DFT results

With PBEsol+D3(BJ), we obtain for carbon dioxide (CO₂) in R32 a mean atomic volume of 9.1 A^3/atom. In experiments on CO2 (Pa-3), the volume is 14.82 Å³/atom (150 K, diffraction). Calculations on ZrTi3O8 in Cm (+3% biaxial strain in the (010) plane) with PBEsol yield a mean atomic volume of 12.5 A^3/atom. With PET-OMat-S (machine-learned potential), we obtain for GaInN₂ in R-3m a mean atomic volume of 11.4 A^3/atom. With PBEsol, we obtain for RuCo₃GeSi₃ in R3 a mean atomic volume of 11.5 A^3/atom. Calculations on manganese aluminum (MnAl) in Pm-3m with PBEsol yield a mean atomic volume of 12.4 A^3/atom. With SevenNet-0+D3(BJ) (machine-learned potential), we obtain for HfZrS₄ in Pmmn a mean atomic volume of 20.1 A^3/atom. With EAM (force field), we obtain for AlAg in R-3m (remark: doubtful: it relaxed to a cell whose proportions differ from the given one's by over 8%) a mean atomic volume of 16.6 A^3/atom. Calculations on VZrC2 in P4/mmm with LDA yield a mean atomic volume of 10.7 A^3/atom.